{"formula": "Co2AlSi2", "sg": "P-3m1", "xc": "r²SCAN", "average vacancy-set energy [eV]": 1.44}
{"formula": "SrBiFeTiO6", "sg": "P21", "xc": "r2SCAN+U", "net spin moment [μB per atom]": 0.00}
{"formula": "La9Sb5O5", "sg": "P4/n", "xc": "r2SCAN+rVV10", "volume [Å^3/atom]": 26.8, "expt.": "volume = 26.66 Å³/atom (diffraction)"}
{"formula": "Ni2GaAs", "sg": "P21/c", "case": "V_Ga×, Ga-rich limit", "xc": "r²SCAN", "formation energy [eV]": 1.97}
{"formula": "La2RhSi3", "sg": "P6/mmm", "xc": "r²SCAN", "ρ [g/cc]": 5.93, "energy above the convex hull of competing phases [meV/atom]": -60, "cohesive energy (E_coh) [eV atom⁻¹]": 5.54, "density of states at the Fermi level [per eV per atom]": 0.35}
{"formula": "Rb3Hg2Cl7", "sg": "I4/mmm", "xc": "r²SCAN", "volume [Å^3/atom]": 31.2}
{"formula": "magnesium niobate", "sg": "P21/c", "xc": "HSE06", "theoretical smallest direct gap [eV]": 4.21, "expt.": "MgNb2O6 (Pbcn): optical gap = 4.2 eV (single crystal, 15 K, optical absorption edge)"}
{"formula": "Cs16Ag7Nd8CuBr48", "sg": "Fm-3m", "xc": "HSEsol", "ρ [g/cc]": 4.60, "energy above the convex hull of competing phases [meV/atom]": 23}
{"formula": "YRhCd2", "sg": "Cmcm", "case": "(130)-oriented surface", "xc": "r²SCAN", "WF [eV]": 3.70}
{"formula": "BaW2O6(TeO3)", "sg": "Pnma", "xc": "r²SCAN", "ρ [g/cc]": 6.65, "energy above the convex hull of competing phases [meV/atom]": -8, "cohesive energy (E_coh) [eV atom⁻¹]": 5.81}
{"formula": "Cu2HgSiTe4", "sg": "I-4", "xc": "r2SCAN+rVV10", "volume [Å^3/atom]": 27.6}
{"formula": "B16SbAs8P7", "sg": "I-4", "case": "(100)-oriented surface", "xc": "r²SCAN", "surface energy σ [J m-2]": 2.00}